First-principles data

We ran PBEsol on Si5Ge2CSn2 [Imm2, no. 44] (6 GPa) and found that its atomic volume is 19.5 A^3/atom. When ErNbO4 (erbium orthoniobate) [I-4m2, no. 119] (biaxially strained by -1% in the (001) plane) is calculated with PBEsol, the atomic volume is 14.3 A^3/atom. When Sn2Mg3As2O2 [I4/mmm, no. 139] is calculated with r2SCAN, the atomic volume is 17.8 A^3/atom. When Fe8PtNi3 [P-3m1, no. 164] is calculated with EAM (force field), the atomic volume is 11.7 A^3/atom. When Zr3Nb3C4 [P3m1] (at 5 GPa) is calculated with PBEsol, the atomic volume is 13.8 A^3/atom. We ran PBE on AuSbBiBr [P3m1, no. 156] (2 GPa) and found that its atomic volume is 27.5 A^3/atom. When GaInO3 [C2/m, no. 12] (4 GPa) is calculated with PET-OMAD-S (machine-learned potential), the atomic volume is 11.3 A^3/atom. Experiment gives GaInO3 (P63/mmc) at ambient pressure a volume of 11.42 Å³/atom (diffraction). We ran PBE on ZrTi5N6 [C2/m, no. 12] (biaxially strained by -1% in the (001) plane) and found that its atomic volume is 9.9 A^3/atom. We ran PET-MAD-S 1.6 (machine-learned potential) on Cs2AuSbCl6 [P4/mmm, no. 123] and found that its atomic volume is 32.0 A^3/atom. When GeSi5N8 [Pm] (+0.5% biaxial strain in the (010) plane) is calculated with GFN1-xTB (tight binding), the atomic volume is 11.6 A^3/atom. We ran MACE-MPA-0 (machine-learned potential) on spinel Sc2ZnO4 and found that its atomic volume is 12.2 A^3/atom. We ran PET-OMat-S+D3(BJ) (machine-learned potential) on Hf5S2Se8 [P-3m1, no. 164] (biaxially strained by +1.5% in the (0001) plane) and found that its atomic volume is 24.3 A^3/atom. We ran PBEsol on CsKSn2Cl6 [P4/mmm] and found that its atomic volume is 33.1 A^3/atom. When face-centered cubic copper is calculated with PET-OMat-S (machine-learned potential), the atomic volume is 11.8 A^3/atom. As measured, it has a volume of 11.50 Å³/atom (diffraction). When ZrMoN2 [Pmma] is calculated with SevenNet-l3i5 (machine-learned potential), the atomic volume is 11.2 A^3/atom. We ran SevenNet-0 (machine-learned potential) on Hf4CN3 [R-3m, no. 166] and found that its atomic volume is 11.9 A^3/atom. When LaRhGe3 [I4mm] (+3% biaxial strain in the (110) plane) is calculated with MACE-MPA-0 (machine-learned potential), the atomic volume is 20.9 A^3/atom. We ran PBEsol on In3P2Sb [I-4m2] (at 4.5 GPa) and found that its atomic volume is 26.4 A^3/atom. We ran PBE+D3(BJ) on Pt3SSe5 [P3m1, no. 156] (biaxially strained by +1% in the (0001) plane) and found that its atomic volume is 19.4 A^3/atom. When Bi2O2Se (bismuth oxyselenide) [I4/mmm, no. 139] is calculated with r2SCAN+D4, the atomic volume is 18.4 A^3/atom. As measured, it has a volume of 18.49 Å³/atom (diffraction). We ran GFN1-xTB (tight binding) on SnSi4C5 [P3m1] (at 6 GPa) and found that its atomic volume is 11.3 A^3/atom. We ran PET-OMat-S (machine-learned potential) on CuPt-ordered In2SbAs [R3m, no. 160] (biaxially strained by -1.2% in the (0001) plane) and found that its atomic volume is 32.5 A^3/atom. When ScBN2 [P3m1, no. 156] (4 GPa) is calculated with PBEsol, the atomic volume is 9.8 A^3/atom. When GeSi4 [Cm, no. 8] (biaxially strained by +1% in the (100) plane) is calculated with PET-OMat-S (machine-learned potential), the atomic volume is 21.3 A^3/atom.